DFT results

We ran r2SCAN on potarite (PdHg) and found that its density of states within about 0.4 eV of the Fermi energy is 0.293 states/eV per atom.
We ran PBE on a Br atom occupying a Te lattice site in Cd3Se2Te [No. 164] (1 in 4) and found that its density of states within about 0.4 eV of the Fermi energy is 0.147 states/eV per atom.
When a Ge atom occupying an Al lattice site in B2 RuAl [No. 221] (1 in 16) is calculated with rev-vdW-DF2, the density of states within about 0.4 eV of the Fermi energy is 0.699 states/eV per atom.
When neutral H at an interstitial site in Cu (27-atom cell) is calculated with PBE, the density of states within about 0.4 eV of the Fermi energy is 0.294 states/eV per atom.
We ran BLYP on a Ga atom occupying an Al lattice site (next to 6 Al, 3 Hf and 3 Nb) in HfNb3Al2C2 [No. 156] (25% Ga) and found that its density of states within about 0.4 eV of the Fermi energy is 0.369 states/eV per atom.
We ran PBE on In6N5P [No. 156] and found that its density of states within about 0.4 eV of the Fermi energy is 0.066 states/eV per atom.
We ran r²SCAN+rVV10 on TaWMo2Si8 [No. 35] and found that its density of states within about 0.4 eV of the Fermi energy is 0.223 states/eV per atom.
In experiments on TiCo2Sn (Fm-3m), the ordered moment is 1.03 μB (for Co, Moment per Co). When Heusler TiCo2Sn [No. 225] is calculated with PBEsol, the density of states within about 0.4 eV of the Fermi energy is 0.555 states/eV per atom, the spin polarization near the Fermi level is 1.32 % and the maximum atom-resolved spin moment is 1.015 Bohr magnetons.
We ran LDA on Hf3ZrW2N6 [No. 146] and found that its density of states within about 0.4 eV of the Fermi energy is 0.394 states/eV per atom.
When a neutral Hf vacancy (4-fold site) in Hf3Ge2 [P4/mbm] (30-atom cell) is calculated with PBEsol, the density of states within about 0.4 eV of the Fermi energy is 0.593 states/eV per atom.
We ran revPBE on a neutral Ta-on-Nb antisite in HfTa2NbC4 [Cmmm] (32-atom cell) and found that its density of states within about 0.4 eV of the Fermi energy is 0.297 states/eV per atom.
We ran LDA on a neutral missing Fe atom in BaFe2Al9 [No. 191] (24-atom cell) and found that its density of states within about 0.4 eV of the Fermi energy is 0.443 states/eV per atom.
When a neutral missing Ag atom in RbAgF3 [No. 221] (35-atom cell) is calculated with LDA, the density of states within about 0.4 eV of the Fermi energy is 0.233 states/eV per atom.
We ran PBEsol on a neutral missing In atom (site 3 of 4) in In4O3Te3 [No. 1] (30-atom cell) (remark: doubtful: it relaxed to a cell whose proportions differ from the given one's by over 8%) and found that its density of states within about 0.4 eV of the Fermi energy is 0.166 states/eV per atom.
When a neutral missing Nb atom (site 1 of 2) in TiTa3Nb2N6 [No. 6] (24-atom cell) is calculated with PBEsol (remark: doubtful: the average over energy may be far from the value at the Fermi level itself, and can even change the other way), the density of states within about 0.4 eV of the Fermi energy is 0.314 states/eV per atom.
We ran r2SCAN on KNi2In9 [No. 191] and found that its density of states within about 0.4 eV of the Fermi energy is 0.302 states/eV per atom.